First-principles data

1. Ti6Ir7Al16 (Fm-3m), neutral Ti_Ir (site 2 of 2), 29-atom host supercell, chemical potentials taken from the elemental phases: GGA-PBE formation energy 3.41 eV
2. α-stannous oxide (P4/nmm), 2D sheet, number of layers: 3: DFT-LDA ionization potential 4.55 eV [observed: SnO (P4/nmm): ionisation energy 4.65 eV (film, p-type, measured in air, photoelectron spectroscopy in air)]
3. fluorite calcium difluoride: SevenNet-l3i5 (machine-learned potential) volume 14.0 Å³/atom [observed: volume 13.59 Å³/atom (298 K, diffraction)]
4. SnGe2C (R3m): r2SCAN meta-GGA density of states within about 0.4 eV of the Fermi level 0.054 states/eV per atom
5. Na2Au2PbGe (Cm), (010) surface, 9.3 Å film: r2SCAN meta-GGA density of states within about 0.2 eV of the Fermi level 0.313 states/eV per atom
6. Ge9Si5 (Cm): HSE06@PBE calculated widest gap near the Fermi level 1.003 eV, calculated gap between filled and empty levels 1.003 eV
7. Cr (Im-3m), (111) surface, 7.3 Å film: r2SCAN+rVV10 work function 4.33 eV [observed: Cr (Im-3m): work function 4.51 eV]
8. α-tungsten silicide: GGA-PBE volume 13.7 Å³/atom [observed: volume 13.48 Å³/atom (diffraction)]
9. InAlO3 (Cm): mBJ electron effective mass 0.38 m_e
10. α-tungsten diphosphide: GGA-PBE density of states within about 0.2 eV of the Fermi level 0.300 states/eV per atom
11. Ir3CuCo2Al6 (P-3m1), (10-10) surface, 10.9 Å film: GGA-PBE density of states within about 0.2 eV of the Fermi level 0.453 states/eV per atom
12. Li2TaNbO6 (R3): PET-OMat-S (machine-learned potential) bulk modulus 114 GPa
13. α-trisilicon tetranitride, O_N (site 4 of 4), 1 out of 16: MS2 (remark: doubtful: it includes the strain energy of another functional's geometry) substitution energy 1.56 eV
14. HfZr2TiO8 (Pm), neutral V_O (site 6 of 8), 24-atom host supercell, chemical potentials taken from the elemental phases: GGA-PBEsol formation energy 5.41 eV
15. InGa3Se3S (P3m1), neutral S interstitial, 32-atom cell, from the pure elements: PET-OMat-S+D3(BJ) (machine-learned potential) formation energy -0.08 eV
16. CoAu3 (Pm-3m): GGA-PBE (remark: not the ground state) Poisson's ratio (Hill average) 0.440, longitudinal speed of sound in a polycrystal 3.139 km/s, transverse speed of sound in a polycrystal 1.030 km/s, elastic Debye temperature 136.6 K
17. wurtzite ZnTe (P63mc), In substituting for Zn, under +0.8% of biaxial strain in the (0001) plane, 1 in 18: GGA-PBE calculated widest gap near the Fermi level 0.839 eV, calculated gap between filled and empty levels 0.000 eV [observed: ZnTe (P63mc): band gap 2.3 eV (nanostructure, micro-photoluminescence of single nanowires at room temperature)]
18. fergusonite LaNbO4 (C2/c), (010) surface, 11.4 Å film: GGA-PBEsol electron affinity 3.24 eV
19. ordered SnSe0.5S1.5, neutral V_S in a sheet, supercell size: 36 atoms: DFT-LDA (remark: doubtful) calculated widest gap near the Fermi level 0.377 eV
20. Cd2Zn4Se3Te3 (P3m1): MACE-MPA-0 (machine-learned potential) bulk modulus 45 GPa
21. ordered Mg0.5Cd0.5Se (11-20) surface (R3m), 6.5 Å thick layer: GGA-PBEsol ionization potential 5.85 eV
22. Hf2TiC3 (P-3m1): PET-MAD-S 1.6 (machine-learned potential) volume 11.8 Å³/atom
23. copper(II) aluminate spinel: r2SCAN meta-GGA (remark: doubtful) density of states within about 0.4 eV of the Fermi level 0.412 states/eV per atom, spin polarisation near the Fermi level -97.72 %
24. ZnAg3 (0001) surface (P63/mmc), 6.9 Å thick layer: WC (remark: doubtful: it includes the strain energy of another functional's geometry) surface energy 0.97 J/m2